Simulation summary

[G0W0 with spin-orbit coupling] CsNaTe [P4/nmm]: calculated bandgap energy = 3.60 eV
[r²SCAN] trigonal Ba-Mg-Sn compound Ba2MgSn6 [P-3m1]: K0 = 40 GPa
[HSE06] orthorhombic Mg56GeSi7N48 [F222]: calculated bandgap energy = 2.78 eV
[r²SCAN] hexagonal yttrium gallium sulfide Y9Ga5S21(10-10) [P63]: VBM depth below vacuum = 5.63 eV
[r2SCAN+rVV10] Ba2Mg15Al2 [R-3m]: total magnetic moment per atom = 0.00 Bohr magnetons per atom
[the study of a defect in HSE06 (with r2SCAN's lattice and size correction)] orthorhombic strontium thioaluminate [Fddd], point defect Mn_Al: EC − ED (HSE06) = 4.17 eV, defect acceptor ionization energy EA − EV calculated with HSE06 = 1.39 eV, deepest defect level from the nearest band edge (HSE06) = 1.39 eV
[r²SCAN] cubic copper germanide Cu7Ge [Fm-3m]: mean E_vac for a set of vacancies = 0.84 eV
[r²SCAN] triclinic SnSrGeO5 [P-1]: total magnetic moment per atom = 0.00 Bohr magnetons per atom
[r²SCAN] AgSbTeO6 [Imma]: modulus of rigidity (G) = 84 GPa, Young modulus = 208 GPa
[the study of doping limits (r2SCAN+rVV10, against HSE06's band edges)] trigonal Bi2Pb2Te4S [P-3m1]: n-type Fermi-level limit below EC = 0.239 eV, p-type doping limit above the VBM = 0.17 eV
[r²SCAN] chalcopyrite CuAlSe2 [I-42d] (remark: no self-trapped carrier was found): STH binding energy = 0.00 eV
[r²SCAN] NpTaO4 [P2/c]: D_calc = 10.01 g cm⁻³, energy above the convex hull of competing phases = -59 meV/atom, E_coh = 7.32 eV atom⁻¹
[r²SCAN] orthorhombic titanium nitride Ti4N [Pmna]: K0 = 147 GPa
[r²SCAN] cubic gallium chromium sulfide GaCr4S8(100) [F-43m]: r2SCAN molecular adsorption energy of CH4 = -0.08 eV
[DD-r2SCANH with spin-orbit coupling] MgAl2Po4 [I-4]: DD-r2SCANH minimum direct gap minus fundamental gap = 0.00 eV
[r2SCAN+rVV10] tetragonal copper aluminum tin sulfide CuAlSnS4(211) [P4122] (remark: may be polar): surface formation energy = 0.77 J/m²
[r²SCAN] cubic Tc-Rh-Al compound TcRhAl2 [Fm-3m]: D_calc = 7.81 g cm⁻³, energy above the convex hull of competing phases = 121 meV/atom, E_coh = 5.43 eV atom⁻¹, DOS at the Fermi level = 0.91 per eV per atom
[HSE06] tetragonal silver copper aluminum telluride AgCuAl2Te4 [I-4]: calculated bandgap energy = 2.07 eV
[r2SCAN+rVV10] monoclinic IrCd3Hg8Te8S4 [Cm]: total magnetic moment per atom = 0.00 Bohr magnetons per atom
[r2SCAN+rVV10] orthorhombic In32PtAs7P24 [Cmm2]: D_calc = 5.10 g cm⁻³, energy above the convex hull of competing phases = 48 meV/atom, E_coh = 3.40 eV atom⁻¹, DOS at the Fermi level = 0.12 per eV per atom
[band alignment in G0W0 (on r2SCAN's bands)] Sc3Si6N11 [P4bm], (110) surface, atoms: as cut: G0W0 ionization potential = 5.41 eV, G0W0 electron affinity = 1.16 eV
[the study of doping limits (r2SCAN+rVV10, against HSE06's band edges)] CdGaSbTe [I212121]: p-type doping limit above the VBM = 0.14 eV, n-type Fermi-level limit below EC = 0.05 eV, lower of the n-type and p-type doping limits = 0.05 eV
[RPBE] hexagonal Gd-Cu compound GdCu5(10-10) [P6/mmm]: RPBE molecular adsorption energy of H2O = -0.63 eV
[r²SCAN] orthorhombic nickel selenate [Cmcm]: atomic volume = 11.6 Å³/atom [observed: volume 11.58 Å³/atom (diffraction)]